Simulation summary

MgCaGe (110) surface (F-43m), 14.4 Å film by DFT-PBE → electron affinity (EA) 2.99 eV
chalcopyrite copper gallium diselenide by PET-OMAD-S+D3(BJ) (machine-learned potential) → mean atomic volume 20.8 Å3/atom [observed: volume = 21.76 Å³/atom (293 K, diffraction)]
scandium tantalate (Pc) by DFT-PBEsol (remark: doubtful) → direction-averaged hole mass mh (harmonic mean) 3.580 m₀
CSi₃ (P3m1) by DFT-PBEsol → ΔEf 0.27 eV per atom